Calculated properties

KInO2 (P6_3/mmc) / r2SCAN+D3(BJ)-ATM / atomic volume: 14.3 Å³ per atom
K6O2S (P-31m), at 6 GPa / SG4 / atomic volume: 22.9 Å³ per atom
NbCdI4 (C2/m) / r2SCAN+D3(BJ) / atomic volume: 33.8 Å³ per atom
Li2BiSbSe4 (P2/m) / DFT (PBEsol) / atomic volume: 22.9 Å³ per atom
FeNi5 (P2/m) / DFT (PBEsol) / atomic volume: 10.5 Å³ per atom
ScGe2 (Cmcm) / HSE12s / atomic volume: 18.3 Å³ per atom
Rb2PdF3Br (Amm2) / AM05 / atomic volume: 23.8 Å³ per atom
TaPtAl (I4mm) / PET-OMat-S (machine-learned potential) / atomic volume: 15.8 Å³ per atom
A15 Cr3Si, -3.6% biaxial strain in the (110) plane / DFT (r2SCAN) / atomic volume: 10.7 Å³ per atom; vs measured: unstrained Cr3Si (Pm-3n): volume = 11.81 Å³/atom (diffraction)
Tl4AsBi3 (P-43m) / hybrid DFT (HSE06) / atomic volume: 38.1 Å³ per atom
Ba3B2Ti3O12 (P-62m), +1.6% biaxial strain in the (0001) plane / PET-OMat-S+D3(BJ) (machine-learned potential) / atomic volume: 13.2 Å³ per atom; vs measured: unstrained Ba3B2Ti3O12 (P-62m): volume = 13.03 Å³/atom (diffraction)
Hf5Cr (Cmmm) / hybrid DFT (HSE06) / atomic volume: 20.8 Å³ per atom
K2NaInI4 (P2/m), +1.5% uniaxial strain along [010] / r2SCAN+rVV10 / atomic volume: 40.4 Å³ per atom
Ga5PAs2Sb2 (Imm2) / SOGGA / atomic volume: 24.0 Å³ per atom
PdPtNiSi3 (R3m) / r2SCAN+rVV10 / atomic volume: 14.7 Å³ per atom
AgCd2GaTe4 (I-42m) / DFT (r2SCAN) / atomic volume: 32.9 Å³ per atom